{"compound": "hexagonal MoVSe4", "space_group": "P-6m2", "method": "GGA-PBEsol", "magnetic moment per atom [μB per atom]": 0.14}
{"compound": "tetragonal LiGdPtGe2", "space_group": "I-4m2", "method": "AM05+U", "magnetic moment per atom [μB per atom]": 1.43}
{"compound": "SrIrFeGe2", "space_group": "I-4m2", "method": "BEEF-vdW", "magnetic moment per atom [μB per atom]": 0.19}
{"compound": "trigonal V2CN", "space_group": "P3m1", "system": "lattice fixed to that of Ta2CN", "method": "r²SCAN", "magnetic moment per atom [μB per atom]": 0.75}
{"compound": "cubic Ti2CoGa", "space_group": "F-43m", "method": "MS2", "remark": "doubtful", "magnetic moment per atom [μB per atom]": 0.50}
{"compound": "FeVF6", "space_group": "Fm-3m", "system": "on the lattice of FeNbF6", "method": "LDA+U", "remark": "doubtful: the cells may be in different spin or electronic states, so their differences needn't come from the stated change", "magnetic moment per atom [μB per atom]": 0.86}
{"compound": "cubic NiSiGe", "space_group": "F-43m", "system": "lattice fixed to that of NiAlGe", "method": "WC", "magnetic moment per atom [μB per atom]": 0.00}
{"compound": "cubic ZrFe2Ga", "space_group": "Fm-3m", "method": "MS2", "magnetic moment per atom [μB per atom]": 0.20}
{"compound": "FePO", "space_group": "P21/c", "method": "mTASK", "magnetic moment per atom [μB per atom]": 0.33}
{"compound": "tetragonal ordered Ti2CoAl2.5Ga0.5", "space_group": "I4/mmm", "method": "r²SCAN", "magnetic moment per atom [μB per atom]": 0.14}
{"compound": "orthorhombic CdVO3", "space_group": "Cmcm", "method": "PBEsol+SOC", "magnetic moment per atom [μB per atom]": 0.20, "lab value": "CdVO3 (Pnma): net moment 0.2 μB/atom (roughly, at 2 K, by SQUID magnetometry, on a polycrystal)"}
{"compound": "VGaF6", "space_group": "R-3", "system": "+2.25% biaxial strain in the (0001) plane", "method": "LDA+U", "magnetic moment per atom [μB per atom]": 0.25}